First-principles data

Crystal, Symmetry, Case, Method, Result, lab value
TiS2 (titanium(IV) sulfide), "P-3m1, trigonal", -, PBE+D3(BJ), atomic volume 18 Å3/atom, volume 19.14 Å³/atom (diffraction)
F7Li2MgNi, "Imma, orthorhombic", -, PBE+U, formation energy from the elements -2.8 eV per atom, -
hexagonal Laves phase Fe2Sc, -, -, LDA, computed band gap 0.0 eV, -
LaBiO3, R3c, +1% uniaxial strain along [0001], GGA-PBEsol, atomic volume 17 Å3/atom, -
Ni4N (tetranickel nitride), "P-43m, cubic", fixed Mn4N cell, LAK, density of states within about 0.2 eV of the Fermi energy 0.821 states/eV per atom, -
AsB2N, "P-4m2, tetragonal", -1% [001] uniaxial strain, GGA-PBE, computed band gap 0.0 eV, -
InGaAl2N4, P-42m, at 2.5 GPa, GW (G₀W₀@PBEsol), computed band gap 2.8 eV, -
ordered Na0.75Rb0.25F, "Imma, orthorhombic", "Imma ordered phase, 50% dissimilar pairs", PBE+D3, me* 1.05 m_0, -